First-principles data

## As1 Ta1 Y1 (I4/mmm), +1.5% biaxial strain in the (001) plane
PBEsol results
volume: 20 Å³/atom

## cubic diamond (carbon)
r²SCAN results
volume: 6 Å³/atom
experiment: volume 5.67 Å³/atom (293 K, diffraction)

## InGa2Al3Se3S3 (P31m)
rVV10 results
volume: 25 Å³/atom

## Hf1 Mo2 Nb1 (Fm-3m)
r²SCAN results
volume: 17 Å³/atom

## ferroelectric orthorhombic hafnium oxide
r²SCAN results
volume: 11 Å³/atom
experiment: HfO2 (P21/c): volume 11.53 Å³/atom (diffraction)

## As2 Mo3 P1 (R32)
PET-OMAD-S (machine-learned potential) results
volume: 15 Å³/atom

## SrPtP (P-6m2)
AM05 results
volume: 22 Å³/atom

## Mg2 S1 Te3 Zn2 (Cm)
vdW-DF3-opt2 results
volume: 28 Å³/atom

## Ag4 Ca1 Pd1 (F-43m)
optB86b-vdW results
volume: 19 Å³/atom

## Ge3 Si2 Sn1 (Cm), +2% biaxial strain in the (001) plane
PET-OMAD-S (machine-learned potential) results
volume: 24 Å³/atom

## Ca1 P1 Zn1 (C2/m), +3% uniaxial strain along [010]
HSE06 results
volume: 22 Å³/atom

## Hg1 Mg3 Se1 Te3 (Pm)
r²SCAN results
volume: 32 Å³/atom

## Mg2 Pb2 S5 Sn1 (R3m), -1.2% uniaxial strain along [0001]
HISS results
volume: 22 Å³/atom

## Cu1 Ru1 Ti2 (Fm-3m)
PBEsol results
volume: 14 Å³/atom

## Na1 Se1 Te1 Y1 (I2_12_12_1), +0.8% biaxial strain in the (001) plane
PET-MAD-S 1.6 (machine-learned potential) results
volume: 33 Å³/atom

## Fe4 Pd1 Ti1 (F-43m)
r²SCAN results
remark: doubtful
volume: 13 Å³/atom

## B3P2Sb (Imm2), at 2 GPa
AM05 results
volume: 13 Å³/atom

## Au1 Cd4 (I4/mmm)
HSE06 results
remark: doubtful: this method may have relaxed the cell to another structure than the given one
volume: 21 Å³/atom

## Ba2Ni3 (P-3m1)
OFR2 results
volume: 27 Å³/atom

## Pb4 S4 Se1 Sn1 (R-3m), -2% biaxial strain in the (0001) plane
PBEsol results
volume: 25 Å³/atom

## Ge2 Pd1 Ta1 (P4/nmm)
PET-OMat-S (machine-learned potential) results
volume: 16 Å³/atom

## Mg3BN3 (P63/mmc)
SOGGA results
volume: 12 Å³/atom
experiment: volume 12.46 Å³/atom (diffraction)

## In1 La1 Pd2 (R-3m)
HSE06 results
volume: 22 Å³/atom
experiment: In1 La1 Pd2 (P63/mmc): volume 21.84 Å³/atom (293 K, diffraction)

## Ag1 C1 Cu1 Y2 (P4/mmm)
PBEsol results
volume: 18 Å³/atom

## Ta1 Te1 (P-6m2)
r²SCAN results
volume: 21 Å³/atom

## Rh1 Ta1 Zr2 (Cmmm)
PBEsol results
volume: 18 Å³/atom

## O6 Pb1 Sr2 Ti1 (C2/m)
SOGGA results
volume: 13 Å³/atom

## Cd2 Se3 Te1 Zn2 (Pm)
SG4 results
volume: 27 Å³/atom

## Ag2 Au1 Se4 Ti1 Tl1 (P-42m)
PBEsol results
volume: 27 Å³/atom

## Hg4SSeTe2 (I-42m), +2.4% uniaxial strain along [110]
optB88-vdW results
volume: 33 Å³/atom

## B2 N1 P1 (R3m), +0.75% biaxial strain in the (0001) plane
SOGGA results
volume: 9 Å³/atom

## 1T-TiS2 (P-3m1), +1% uniaxial strain along [11-20]
r2SCAN+rVV10 results
volume: 19 Å³/atom
experiment: unstrained TiS2 (P-3m1): volume 18.96 Å³/atom (diffraction)